## FeNaH₃ in P6₃/mmc
HSE06 results
remark: doubtful: the run may have ended in a false, metastable or unconverged electronic or spin state
calculated bandgap energy: 0.0 eV

## CaTa4O11 in P6322, Nb substituting for Ta (site 2 of 2), 1 in 8
HSE06 results
calculated largest energy gap near the Fermi level: 4.933 eV
calculated occupied-unoccupied gap: 4.933 eV
lab value: undoped CaTa4O11 (P6322): band gap = 4.4 eV (powder)

## (110) SnNbTi₂ surface in Ama2, 8.5-Å-thick slab
r2SCAN results
DOS within ~0.2 eV of EF: 1.215 states/eV per atom

## KNa2VSe4 in I-42m, (100) surface, 11.2 Å film
HSE06 results
surface energy: 0.2 J m-2

## 4Hb-tantalum disulfide, atomically thin sheet, 2 layers thick
rVV10 results
cleavage energy: 0.5 J m-2

## Pt5Pd in P4/mmm, (110) surface, 3.9 Å film
LDA results
remark: doubtful: it includes the strain energy of another functional's geometry
surface energy: 2.6 J m-2

## GaMnV in I4mm, neutral antisite vanadium on the Ga sublattice, supercell of 27 atoms
PBEsol results
DOS within ~0.4 eV of EF: 0.760 states/eV per atom

## Ga₂Ca₂O₅ in Ima2, Mn incorporated on the Ca sublattice, 1 of 8 replaced
PBEsol results
ΔE_sub: 4.4 eV

## ScLuS₂Br₂, I incorporated on the Br sublattice (next to 2 Lu) in a sheet, 1 of 12 replaced
r2SCAN results
ΔE_sub: 0.6 eV

## Ni₉Y₂Mg in C2/m, La incorporated on the Y sublattice, 1 of 6 replaced
PBEsol results
lattice parameter a: 8.403 Å
lattice constant b: 4.852 Å
length of lattice vector c: 8.468 Å
mean distance between the dopant and its 16 nearest neighbours: 2.987 Å
per-atom volume change ΔV/V0: 0.684 %

## Cr2Ag2SbS6 in C2/m, (010) surface, 16.1 Å film
TM results
electron affinity: 4.5 eV

## ZnAuFe in P4/nmm, Al incorporated on the Fe sublattice, 1 of 8 replaced
r2SCAN results
lattice parameter a: 3.033 Å
length of lattice vector c: 9.446 Å
mean distance between the dopant and its 9 nearest neighbours: 2.632 Å
per-atom volume change ΔV/V0: 0.472 %

## MgYNiCu in F-43m
LDA results
remark: doubtful: it includes the strain energy of another functional's geometry
ΔHf: -0.2 eV/atom

## (010) Cu₅Ag surface in Cmmm, 10.9-Å-thick slab
LDA results
DOS within ~0.2 eV of EF: 0.257 states/eV per atom

## TiHfSSe₃ in Pm, atomically thin sheet, 3 layers thick
HSE06+D3(BJ) results
remark: doubtful: this k-mesh is coarse for a metal
IP: 5.8 eV

## TaWSi in Ima2, (010) surface, 12.0 Å film
vdW-DF-cx results
DOS within ~0.2 eV of EF: 0.723 states/eV per atom

## Hf₂Ge in I4/mcm, Sc incorporated on the Hf sublattice, 1 of 16 replaced
HSE06 results
ΔE_sub: 0.3 eV

## PtSn₂Se₆ in P3̄1m, P incorporated on the Se sublattice, 1 of 18 replaced
HLE16 results
cell spin magnetic moment: 0.999 μ_B
largest atomic spin magnetic moment: 0.395 μ_B

## Au₂ZrHf in P4mm, neutral Au-site vacancy (next to 8 Au, 4 Hf and 2 Zr), supercell size: 32 atoms, reference: pure elements
MACE-MPA-0 (machine-learned potential) results
E_form: 1.7 eV

## Zr6PdBi2 in P31m, neutral Zr vacancy (13-fold site), 27-atom cell
r2SCAN results
mean outward relaxation of the nearest neighbours around the defect: -0.019 Å
maximum displacement of a host atom from its unrelaxed position: 0.107 Å

## In₅As₂Sb₃ in Imm2
HISS results
electron band mass: 0.03 m₀

## AlCoLa₂O₆ in R3̄
r2SCAN+rVV10 results
calculated occupied-unoccupied gap: 1.782 eV

## CsCuBr₃ (cesium copper tribromide) in C222₁, neutral Cs-site vacancy (18-fold site), supercell size: 40 atoms, reference: pure elements
PET-OMat-S (machine-learned potential) results
E_form: 4.0 eV

## Rh₂MgSi in Fm3̄m
LDA results
DOS within ~0.2 eV of EF: 0.353 states/eV per atom
mean Fermi velocity ⟨vF⟩: 4.348 10⁵ m/s

## MgHfAs2, (11-20) film, about 8 Å thick (on the ordered crystal's own axes), with Sb for the outermost As
LDA results
calculated bandgap energy: 0.0 eV

## MoTa₅ in Cmmm
r2SCAN results
density: 15.71 g/cm³
average distance from each atom to its closest neighbor: 2.801 Å
lattice parameter a: 3.264 Å
lattice constant b: 13.92 Å
length of lattice vector c: 4.656 Å
average distance d_avg from Ta to the 8 nearest atoms: 2.846 Å

## rocksalt indium monoselenide in Fm3̄m, vanadium incorporated on the In sublattice, 25% V-doped
r2SCAN+SOC results
DOS within ~0.4 eV of EF: 0.454 states/eV per atom
cell spin magnetic moment: 3.03 μ_B
largest atomic spin magnetic moment: 2.742 μ_B
maximum magnitude of the site-projected orbital moment: 0.024 μ_B

## (110) AuCs₅Br₄ surface in I4/mmm, 14.4-Å-thick slab
HSE06 results
average distance from each atom to its closest neighbor: 3.643 Å
vertical distance between the film's topmost and bottommost nuclei: 11.19 Å
closest atom–atom distance: 3.622 Å

## Mg₂CaPAs in P3m1, neutral interstitial As, supercell of 30 atoms
HSE06 results
calculated largest energy gap near the Fermi level: 0.893 eV
calculated occupied-unoccupied gap: 0.406 eV
cell spin magnetic moment: 1 μ_B
largest atomic spin magnetic moment: 0.209 μ_B

## (100) BiBaS₂F surface in P4/nmm, 10.5-Å-thick slab
HSE06 results
calculated bandgap energy: 0.3 eV

## HfS₃ (hafnium trisulfide) in P2₁/m, Ni incorporated on the Hf sublattice, 1 of 8 replaced
LDA+U results
calculated largest energy gap near the Fermi level: 0.603 eV
calculated occupied-unoccupied gap: 0.252 eV
lab value: undoped HfS3 (ZrSe3 type, P21/m): optical gap = 1.95 eV (diffuse reflectance spectroscopy)

## Pt₂HfS₃Se₃, Te incorporated on the S sublattice (site 2 of 3) in a sheet, 1 of 9 replaced
r2SCAN results
electron affinity: 4.6 eV